Crystal & Space group & Case & Method & Remark & Electron affinity [eV] & observed \\
\hline
Cr$_{3}$CoS$_{4}$Br$_{4}$ & - & isolated sheet & GGA-PBE & - & 5.67 & - \\
ZnSe & - & slab cut parallel to the (110) plane, about 10 Å thick, with S for the outermost Se & GGA-PBEsol & - & 3.99 & - \\
Ge2SbAlSe5 & P3m1 & sheet, 1 layer & LDA & doubtful & 5.01 & - \\
AgInI4 & P2/m & sheet, 2 layers & GGA-PBE & - & 4.96 & - \\
w-BN & P63mc & (11-20) surface, 5.1 Å film & HSE06@PBE & - & 2.04 & BN (cubic, F-43m): electron affinity -0.3 eV \\
Si2CGe & Cm & (010) surface, 3.5 Å film & GGA-PBEsol & - & 4.09 & - \\
ordered AlP$_{0.6}$As$_{0.4}$ (11$\bar{2}$0) surface & R3m, rhombohedral & 5.9 Å film & LDA & - & 5.20 & - \\
LaCuO$_{2}$ & - & slab cut parallel to the (11$\bar{2}$0) plane, about 8 Å thick, with In for the outermost La & HSEsol & - & 3.44 & - \\
orthorhombic MgSiN2 & Pna21 & (100) surface, 10.6 Å film & GGA-PBEsol & - & 2.63 & - \\
W$_{2}$MoS$_{5}$Se & - & bromine-on-sulfur substitution (BrS) (site 4 of 5) in a sheet, 1 in 15 & HSE06@PBE & doubtful & 4.03 & - \\
MoSSe & - & isolated sheet & PW91 & doubtful & 3.61 & - \\
ferroelectric orthorhombic HfO$_{2}$ (100) surface & - & 10.4 Å film & PBE0@PBE & - & 2.08 & HfO2 (phase not stated): electron affinity 2.7 eV \\
CsCl-type RbBr & Pm-3m & (110) surface, 14.4 Å film & PBE0@PBE & - & 0.90 & - \\
Ba$_{2}$CaF$_{6}$ (11$\bar{2}$0) surface & P$\bar{3}$m1, trigonal & 8.5 Å film & HSE06@PBE & - & 0.73 & - \\
Sr2FeH6 & Fm-3m & (111) surface, 12.9 Å film & HSE06 & doubtful & 1.01 & - \\
PbWS$_{4}$ (001) surface & I4$_{1}$/a, tetragonal & 15.5 Å film & PBEsol0 & - & 4.90 & - \\
α-GaN (10$\bar{1}$0) surface & - & 8.3 Å film & HSE06@PBE & - & 3.70 & electron affinity 4.06 eV ((10-10) face, scanning tunnelling spectroscopy in vacuum) \\
SiC & C2/m & (100) surface, 14.9 Å film & GGA-PBEsol & - & 3.80 & SiC (6H, P63mc): electron affinity 3.8 eV \\
As$_{2}$Te$_{3}$ & C2/m, monoclinic & isolated sheet, 2 layers & optB88-vdW & - & 4.23 & - \\
BiSbSe$_{3}$ & - & isolated sheet & HSE06 & - & 4.90 & - \\
Sb4SeTe5 & - & sheet & GGA-PBE & - & 4.42 & - \\
wurtzite CdS (11$\bar{2}$0) surface & - & 6.2 Å film & GGA-PBEsol & - & 4.05 & CdS (P63mc): electron affinity 4.5 eV \\
AlBNP (11$\bar{2}$0) surface & P3m1, trigonal & 11.1 Å film & GGA-PBE & - & 3.47 & - \\
GaSe & - & isolated sheet & HSEsol & - & 3.67 & - \\